Simulation summary

[r2SCAN+U] cubic Sr2NiFeO6 (space group No. 225): total magnetic moment per atom = 0.47 Bohr magnetons per atom; vs experiment: SrFe0.5Ni0.5O3 (alloy, Pm-3m): saturation moment per atom = 0.36 μB (5 K, SQUID magnetometry)
[hybrid DFT (HSE06)] monoclinic Co4Fe5Ge3O16 (space group No. 5): total magnetic moment per atom = 0.86 Bohr magnetons per atom
[DFT-PBEsol] rhombohedral NaLuO2 (space group No. 166): E_form = -2.85 eV atom⁻¹
[r2SCANh] tetragonal barium yttrium tantalate: total magnetic moment per atom = 0.00 Bohr magnetons per atom
[DFT (r2SCAN)] hexagonal Zr5MnIn3 (space group No. 193): mean atomic volume = 21.9 Å^3/atom
[DFT (r2SCAN)] orthorhombic Tl2Ba4Cu2O9 (space group No. 47): max. atomic moment = 0.47 Bohr magnetons, magnetization = 0.00 T, FM stabilisation energy against the most favourable competing order = -42.7 meV per magnetic atom
[DFT-PBE] monoclinic Tm2Au5 (space group No. 12): E_form = -0.76 eV atom⁻¹
[r2SCAN+rVV10] orthorhombic ordered GeSe0.5S0.5 (space group No. 31): E_form = -0.24 eV atom⁻¹